First-principles data

Compound, Space group, Case, Theory, Remark, Result, measured
Ni3AgAl4, P4/mmm, "Co substituting for Ni (site 1 of 2), 1 in 12", SevenNet-l3i5 (machine-learned potential), -, substitution energy E_sub -0.05 eV, -
Sn3Si3CGe5, "Cm, no. 8", "neutral missing Sn atom (next to 1 C), cell size N_atoms = 36", DFT-HSE06, -, electronic density of states near the Fermi level (within about 0.4 eV) 0.151 states/eV per atom, -
Al2Ru3B2, "Cmmm, no. 65", "(100) surface, film 7.6 angstroms in thickness", DFT-r2SCAN, -, average nearest-neighbor distance 2.195 angstrom; z_max − z_min of the slab's atomic positions 6.145 angstrom; minimum nearest-neighbour distance 1.818 angstrom, -
ZrAsS, "Immm, no. 71", "(100) surface, film 5.4 angstroms in thickness", PET-MAD-S 1.6 (machine-learned potential), -, surface energy per unit area 1.24 J/m2, -
IrF3, "R-3c, no. 167", "(10-10) surface, film 5.7 angstroms in thickness", DFT-HSE06, -, calculated band-gap energy 1.61 eV, -
Ag4CoSc5, "P4/mmm, no. 123", "(110) surface, film 4.6 angstroms in thickness", BEEF-vdW, -, electronic density of states near the Fermi level (within about 0.2 eV) 1.113 states/eV per atom; maximum site-projected spin moment 0.002 Bohr magnetons, -
CdZn6S7, R3m, "Bi substituting for Zn (site 2 of 6), 1 in 18", DFT-r2SCAN, -, net magnetic moment of the simulation cell (spin only) 1 Bohr magnetons; maximum site-projected spin moment 0.310 Bohr magnetons, -
SnTlCl3, "R-3, no. 148", "In at the Sn position, sublattice concentration 1/6", SevenNet-l3i5 (machine-learned potential), doubtful: it includes the strain energy of another functional's geometry, substitution energy E_sub 0.45 eV, -
ordered Mg0.25Zn0.75O, "Cmcm, no. 63", -, rigid-ion Morse (force field), -, atomic volume 12.3 Å^3/atom, -
Sr2RaS3, "P-3m1, no. 164", "(10-10) surface, film 11.3 angstroms in thickness", DFT-HSE06, -, CBM depth below vacuum 2.44 eV, -
antiperovskite InSc3N, "Pm-3m, no. 221", -, vdW-DF3-opt2, -, electronic density of states near the Fermi level (within about 0.4 eV) 0.483 states/eV per atom, -
SiP, "P-3m1, no. 164", -, HISS, -, calculated widest DOS gap near the Fermi level EF 1.219 eV; calculated occupied-unoccupied gap 1.219 eV, SiP (Cmc21): band gap 1.71 eV
Zr2HfO, "Pnna, no. 52", -, DFT-r2SCAN, -, cell parameter a 5.653 angstrom; b-axis length 5.165 angstrom; c-axis lattice parameter 9.752 angstrom, -
MgZn7S7Se, P3m1, "neutral S vacancy (site 7 of 7), 48-atom cell, from the pure elements", MS0, doubtful: it includes the strain energy of another functional's geometry, defect formation enthalpy ΔHf 4.04 eV, -
SnAu2BaS4, "C2221, no. 20", "In at the Sn position, sublattice concentration 1/4", DFT-PBEsol, -, calculated widest DOS gap near the Fermi level EF 0.582 eV; calculated occupied-unoccupied gap 0.000 eV, -
MgV2Rh3, P4/mmm, "(101) surface, 10.9 Å film", DFT-HSE06, -, WF 4.09 eV, -
CoZn5Ti6N2, "Imma, no. 74", distant pair, vdW-DF2, doubtful: it includes the strain energy of another functional's geometry, E_int of the pair (< 0 for attraction) 0.015 eV, -
NiIr4W5, "P4/mmm, no. 123", "(110) surface, film 7.7 angstroms in thickness", DFT (LDA), -, WF 5.07 eV, -
Zn5CdMg2O8, "R3m, no. 160", -, DFT-HSE06, -, calculated widest DOS gap near the Fermi level EF 1.774 eV; calculated occupied-unoccupied gap 1.774 eV, -
Mo3MnRu2, P4/mmm, -, r2SCAN+rVV10, -, calculated band-gap energy 0.00 eV, -
In2PdLa3Mg3, -, "thin film exposing the (10-10) face, thickness: approx. 13 Å, indexing: ordered cell, substitution: Sn for outermost In", optB86b-vdW, -, WF 3.16 eV, -
Ga6Cu4Y, "P-6m2, no. 187", -, DFT-r2SCAN, -, cell parameter a 7.039 angstrom; c-axis lattice parameter 3.965 angstrom, -
Pd2Cu3Ga8, Cmmm, -, SOGGA, -, electronic density of states near the Fermi level (within about 0.4 eV) 0.318 states/eV per atom, -
SnHgAg2S4, "Pmn21, no. 31", "Se at the S position (site 2 of 3), sublattice concentration 1/16", r2SCANh, -, calculated widest DOS gap near the Fermi level EF 0.965 eV; calculated occupied-unoccupied gap 0.965 eV, "undoped SnHgAg2S4 (wurtzite-stannite, Pmn21): band gap 1.32 eV"